Task: estimate the r2SCAN result for hexagonal HfZr (space group P-6m2) ((0001) plane strained biaxially by -3%) (remark: without LO-TO splitting).
Answer: top optical phonon 130 cm⁻¹

Task: estimate the LDA result for orthorhombic IrCo5 (space group Cmmm) (under uniaxial strain of -3% in the [100] direction).
Answer: computed band gap 0.00 eV

Q: What does PBE+U give for Cs2MnCoF6 (space group P4/mmm)?
A: The volume is 16.4 Å³ per atom.

Task: estimate the WC result for FeSi-type cobalt monosilicide.
Answer: volume 10.7 Å³ per atom

Q: What does PBEsol give for CV2 (space group P-3m1) (+2.25% biaxial strain in the (0001) plane, other dimensions held)?
A: The mean distance to the nearest neighbour is 2.027 Å, the shortest distance from C to its first shell of neighbours is 2.027 Å and the longest distance from C to its first shell of neighbours is 2.027 Å.

Q: What does LDA give for 4H diamond (C) (space group P63/mmc)?
A: The mean electronic relative permittivity is 5.773, the long-wavelength refractive index (mean over directions) is 2.403 and the birefringence (extraordinary less ordinary index) is 0.044.
In experiments on C (diamond, Fd-3m), the electronic permittivity is 5.5 (300 K) and the refractive index is 2.41 (red light). In experiments on C (graphite, P63/mmc), the size of the birefringence is 0.5 (single crystal).

Task: estimate the PBE+D3(BJ) result for hexagonal WMoO4 (space group P-6m2) (under biaxial strain of -3% in the (0001) plane, other dimensions fixed).
Answer: mean electron mass 0.68 electron masses

Q: What does SevenNet-0 (machine-learned potential) give for In2GaP2As (space group P3m1)?
A: The volume is 25.6 Å³ per atom.

Task: estimate the rev-vdW-DF2 result for anatase-type zirconia.
Answer: lowest optical phonon at the zone centre (negative if imaginary) 150.7 cm⁻¹

Q: What does PBEsol give for monoclinic Ga6PAs3Sb2 (space group Cm)?
A: The energy of formation is -0.01 eV per atom.

Q: What does PET-OMat-S+D3(BJ) (machine-learned potential) give for orthorhombic tin dioxide (space group Pccn)?
A: The volume is 18.4 Å³ per atom.
Experiment gives SnO2 (P42/mnm) a volume of 11.92 Å³/atom (diffraction).

Q: What does PBEsol give for tetragonal RuRhAl2 (space group P4/mmm)?
A: The elastic constant C13 is 142.5 GPa, the elastic constant C33 is 364.9 GPa, the elastic constant C44 is 128.6 GPa, the Poisson's ratio (Hill average) is 0.263, the longitudinal speed of sound in a polycrystal is 6.839 km/s and the transverse speed of sound in a polycrystal is 3.880 km/s.